Computed values

| crystal | symmetry | system | theory | remark | result | measured |
|---|---|---|---|---|---|---|
| FeBeGe | I4mm | - | DFT (r2SCAN) | - | modulus of rigidity (G) 145 GPa; Young's modulus 346 GPa | - |
| rhombohedral Ti2NbCN2 | R3m, #160 | - | DFT (r2SCAN) | - | magnetic moment per atom 0.00 μB per atom | - |
| MgNiO2 | R-3m | temperature: 300, grain: 20, mass of: Mg, mass: 58.7 | Boltzmann equation in r2SCAN+U, with Mg's mass set to 58.7 | without scattering by spins | orientation-averaged phonon thermal conductivity at room temperature from the Boltzmann transport equation using r²SCAN+U and a modified mass for one element 25.62 W/m·K; largest eigenvalue of the κl tensor at room temperature (Peierls–Boltzmann equation, r2SCAN+U, mass of one species rescaled) 26.48 W/m·K; lattice thermal conductivity along the least conductive direction at room temperature (BTE, r2SCAN+U, atomic mass of one element modified) 25.19 W/m·K; r²SCAN+U Boltzmann-transport phonon thermal conductivity anisotropy factor (maximum/minimum) at room temperature with one element's atomic mass altered 1.05; average isotopically pure lattice thermal conductivity at room temperature (BTE, r2SCAN+U, atomic mass of one element modified) 26.72 W/m·K; κ_lat(300 K) along the a axis from the BTE with r2SCAN+U force constants and mass substitution on one element 25.19 W/m·K | - |
| orthorhombic YMg5Pd | Cmcm, #63 | - | DFT (r2SCAN) | - | magnetic moment per atom 0.00 μB per atom | - |
| triclinic Mg4HfN4 | P-1, #2 | - | G0W0@r2SCAN | - | G0W0 onset of fast impact ionisation for electrons 7.8 eV; G0W0 onset energy for rapid impact ionization by hot holes 12.3 eV; G0W0 electron lifetime at 15 eV above the CBM 0.80 fs; calculated G₀W₀ QP energy gap taken as input to the ionization rates 2.65 eV | - |
| Cs2NaAs3O9 | P63/m | - | DFT (r2SCAN) | - | electronic contribution to the dielectric constant from r2SCAN 2.59 | - |
| rucklidgeite (PbBi2Te4) | R-3m | - | hybrid DFT (HSE06) | - | calculated band gap 0.93 eV | band gap 0.23 eV (an indirect gap, at 17 K, by angle-resolved photoemission, on a single crystal) |
| UVB2O6 | R-3 | temperature: 300, grain: 50 | Boltzmann equation in PET-OMat, on a structure that the potential relaxed and DFT didn't | - | directionally averaged lattice contribution to the thermal conductivity at room temperature (MLFF + BTE) 8.80 W/m·K; MLIP-BTE lattice thermal conductivity κL in the best-conducting direction at room temperature 8.91 W/m·K; lowest directional lattice thermal conductivity at room temperature from the Boltzmann transport equation with a machine-learning interatomic potential 8.59 W/m·K; MLIP-based Boltzmann-transport lattice thermal conductivity anisotropy (highest/lowest direction) at room temperature 1.04; MLIP-BTE average κ_lat at room temperature with no isotope scattering 8.86 W/m·K; MLIP-predicted mean relative line width of the phonon modes at room temperature from the Peierls-Boltzmann equation 1.86 % | - |
| monoclinic MgZr2N3 | C2/c, #15 | - | r2SCAN, for the best-conducting or the mean polarisation | - | lowest plasmon energy for the electric field along the most conductive direction or averaged over directions 2.03 eV | - |
| TiFe4Co4ZnGa2 | I-4m2 | - | DFT (r2SCAN) | - | highest magnetic moment on any atom 2.88 μ_B; magnetization 1.14 T; unsigned degree of spin polarisation at EF 30 %; energy of the lowest non-ferromagnetic order relative to the ferromagnetic state 6 meV per magnetic atom | - |
| monoclinic BiAu2SbTe2 | Cc, #9 | - | r2SCAN+rVV10 | - | enthalpy of formation -0.12 eV per atom | - |
| hexagonal Y2BiGaO5 | P-6m2, #187 | - | r2SCAN, from the optical spectrum | - | free-carrier plasma frequency ωp 4.08 eV | - |
| hexagonal BaPt3Ge2 | P6/mmm, #191 | - | DFT (r2SCAN) | - | modulus of rigidity (G) 26 GPa; Young's modulus 72 GPa | - |
| BiP | R3m | - | r2SCAN+rVV10 | - | modulus of rigidity (G) 32 GPa; Young's modulus 80 GPa | - |
| trigonal LiTl2CrF6 | P-3m1, #164 | - | DFT (r2SCAN) | the magnetic order is undecided | highest magnetic moment on any atom 2.41 μ_B; magnetization 0.25 T; energy of the lowest non-ferromagnetic order relative to the ferromagnetic state 0.0 meV per magnetic atom | - |
| orthorhombic MgZn3N2I2 | Pbca, #61 | - | r2SCAN+rVV10 | - | enthalpy of formation -0.52 eV per atom | - |